DFT results

| Crystal | Symmetry | Case | Method | Remark | Result | expt. |
|---|---|---|---|---|---|---|
| cubic In₄P₃Bi | No. 215 | - | MS2 | - | formation enthalpy -0.07 eV/atom | - |
| cubic Cu₂AgGe | No. 225 | - | AM05 | - | mean atomic volume 14.0 Å³ per atom | - |
| tetragonal GaIn₂AsSb₂ | No. 119 | - | r2SCAN | - | formation enthalpy -0.27 eV/atom | - |
| trigonal GaInScN₃ | No. 156 | - | r2SCAN | doubtful | m_h* (harmonic average over directions) 0.674 mₑ | - |
| cubic Ba₄SeO₃ | No. 221 | - | PBE | - | calculated band gap 1.91 eV | - |
| rock-salt LaS | Fm-3m | at 2 GPa | PBE | - | D(E) averaged from about 0.2 eV below to about 0.2 eV above E_F 0.556 states/eV per atom; Fermi velocity averaged over the Fermi surface 7.222 10⁵ m/s; unscreened plasma energy averaged over polarisation directions 5.844 eV; direction-averaged ρλ 11.19 10⁻¹⁶ Ω m² | - |
| half-Heusler SnNiTi | - | - | PBEsol0 | - | calculated min. direct gap 2.256 eV | - |
| KYTe2 | R-3m | - | r2SCAN | - | m_h* (harmonic average over directions) 0.355 mₑ | - |
| CsCl-type PdMg | - | - | r2SCAN | - | mean atomic volume 15.8 Å³ per atom | volume 15.19 Å³/atom (diffraction) |
| cubic Ni₂LiSi | No. 225 | keeping the LiCu₂Si lattice | LDA | - | D(E) averaged from about 0.2 eV below to about 0.2 eV above E_F 0.601 states/eV per atom; Fermi velocity averaged over the Fermi surface 5.080 10⁵ m/s; maximum atom-resolved spin moment 0.000 μ_B | - |
| Cu4BrCl3 | P-43m | - | PET-OMAD-S (machine-learned potential) | - | speed of sound (shear waves, polycrystal) 1.481 km s⁻¹; Debye characteristic temperature from elastic data 186.7 K | - |
| L12 Pd₃Ti | No. 221 | -1.6% strain applied along the [001] axis | LDA | - | Fermi velocity averaged over the Fermi surface 2.639 10⁵ m/s; E_strain 2.227 meV per atom; uniaxial stress σ (positive in tension) -3.191 GPa | - |
| B1 NaI | - | - | PW91 | - | mean atomic volume 34.2 Å³ per atom | volume 33.90 Å³/atom (diffraction) |
| tetragonal ZrHfGeSi | No. 123 | - | MACE-MPA-0 (machine-learned potential) | without LO-TO splitting | top zone-centre optical mode 304 1/cm | - |
| zinc blende HgSe | - | - | r2SCAN+D3(BJ) | - | calculated band gap 0.00 eV | band gap 0.0 eV (zero-gap material) |
| wurtzite BP | No. 186 | - | B3LYP | - | calculated band gap 2.55 eV | BP (adamantine, F-43m): band gap 2.0 eV (300 K) |